DFT results

Formula & Space group & System & Theory & Remark & Result & experiment \\
\hline
Ba₃Sn₂TiO₉ & P4/mmm, no. 123 & - & r²SCAN & - & heat of formation -2.81 eV per atom & - \\
zirconium disulphide & - & isolated sheet, biaxial strain ε∥ = +1% & SevenNet-0+D3(BJ) (machine-learned potential) & without LO-TO splitting & highest Γ-point phonon frequency 318 cm-1 & - \\
Ni₃Pd & P6₃/mmc, no. 194 & - & GGA-PBEsol & doubtful: it includes the strain energy of another functional's geometry & heat of formation 0.07 eV per atom & - \\
GaAl₂ & I4/mmm, no. 139 & under 4 GPa pressure & GGA-PBEsol & - & lowest q = 0 optical phonon frequency ν_opt (minus sign if imaginary) 109.3 cm-1 & - \\
GeSi₂O₆ & C222, no. 21 & under 3 GPa pressure & r²SCAN & - & effective mass of electrons 0.55 mₑ & - \\
t-zirconium(IV) oxide & - & [110] axis strained uniaxially by +0.5% & GGA-PBE & - & lowest q = 0 optical phonon frequency ν_opt (minus sign if imaginary) 67.06 cm-1 & - \\
C15 CaIr2 & Fd-3m & - & GGA-PBE & doubtful: it includes the strain energy of another functional's geometry & heat of formation -0.41 eV per atom & - \\
niggliite (PtSn) & - & - & GGA-PBEsol & - & cell volume per atom 20.2 Å^3/atom & volume 19.78 Å³/atom (diffraction) \\
ordered Ta₀.₅Nb₀.₅N & P6̄m2, no. 187 & under 3 GPa pressure & PET-OMat-S (machine-learned potential) & - & cell volume per atom 10.7 Å^3/atom & - \\
Sn3Si3C4Ge2 & P3m1 & at 20 GPa & PET-MAD-S 1.6 (machine-learned potential) & - & cell volume per atom 14.2 Å^3/atom & - \\
YGaAl2N4 & C2/m & -1% uniaxial strain along [100] & r²SCAN & - & theoretical Eg (direct) 2.510 eV & - \\
W2S3Se & P3m1 & at 3 GPa & PBE+D3(BJ) & - & volume change -4.495 % & - \\
ordered Zr₀.₅Ti₀.₅ & Pm3̄m, no. 221 & under 5 GPa pressure & GGA-PBE & without LO-TO splitting & highest Γ-point phonon frequency 210 cm-1 & - \\
theta-aluminum(III) oxide & - & [010] axis strained uniaxially by +4.5% & GGA-PBE & - & theoretical bandgap energy 4.23 eV & unstrained Al2O3 (θ, C2/m): band gap 7.4 eV \\
antiperovskite Sc₃InN & - & biaxially strained by +1% in the (001) plane & GGA-PBE & - & electronic density of states near the Fermi level (within about 0.2 eV) 0.506 states/eV per atom; E_strain 2.561 meV atom⁻¹; direction-averaged in-plane stress σip (positive for tension) 2.241 GPa & - \\
NiSi3P4 & I-42m & at 6 GPa & r²SCAN & - & lowest q = 0 optical phonon frequency ν_opt (minus sign if imaginary) 139.9 cm-1 & - \\
3R-moly disulfide & R3m, no. 160 & biaxially strained by -1% in the (0001) plane & GW (G₀W₀@PBEsol) & - & theoretical Eg (direct) 2.437 eV & - \\
6R-plumbous iodide & - & - & DFT-LDA & - & harmonic mean of the directional hole effective masses 0.802 mₑ & - \\
La₂YAlO₆ & P3m1, no. 156 & - & HSE06@PBE & - & theoretical Eg (direct) 4.163 eV & - \\
L12 scandium trialuminide & - & - & DFT-LDA & - & cell volume per atom 16.4 Å^3/atom & - \\
InAlS₃ & Cm, no. 8 & - & revPBE+D3(BJ) & - & harmonic mean of the directional hole effective masses 1.365 mₑ & - \\
rubidium niobate & Amm2, no. 38 & using the KNbO₃ cell parameters & HSE06@PBE & - & theoretical Eg (direct) 4.424 eV & - \\
MgCuO₂ & P4mm, no. 99 & - & LDA+U & - & electronic density of states near the Fermi level (within about 0.2 eV) 0.169 states/eV per atom; Fermi velocity averaged over the Fermi surface 6.790 10⁵ m/s & - \\
TiNbCr₂C₂ & P4mm, no. 99 & - & DFT-LDA & doubtful: it includes the strain energy of another functional's geometry & heat of formation -0.52 eV per atom & - \\
Hg₂ZnS₂Se & I4̄m2, no. 119 & - & GGA-PBEsol & - & crystallographic density Dx 6.971 g/cc; average nearest-neighbor distance 2.465 Å; cell parameter a 4.057 Å; lattice parameter c 17.64 Å; mean distance d_avg of the 4 nearest atoms from the Hg site 2.587 Å & - \\
NaNbO₂ & P3m1, no. 156 & - & optB88-vdW & doubtful: it includes the strain energy of another functional's geometry & heat of formation -1.97 eV per atom & - \\
terbium monoarsenide & I4/mmm, no. 139 & - & GGA-PBE & - & total magnetic moment per atom 0.00 Bohr magnetons per atom & - \\
ordered In₀.₅Ga₀.₅P & P3m1, no. 156 & under +5.4% shear between [11̄00] and [112̄0] & RPBE & - & E_strain 8.159 meV atom⁻¹; shear component of the stress tensor 1.978 GPa & - \\
InBAsSb & Pmm2, no. 25 & under 4.5 GPa pressure & r²SCAN & - & electronic density of states near the Fermi level (within about 0.2 eV) 0.306 states/eV per atom; Fermi velocity averaged over the Fermi surface 7.922 10⁵ m/s & - \\
Hg4Te3S & Cmmm & - & r2SCAN+rVV10 & - & theoretical bandgap energy 0.00 eV & - \\
Sr₂NbTiO₆ & P4/mmm, no. 123 & - & DFT-LDA & - & heat of formation -3.46 eV per atom & - \\
FeAu₂Ni₄ & R3̄m, no. 166 & - & EAM (force field) & without LO-TO splitting & highest Γ-point phonon frequency 285 cm-1 & - \\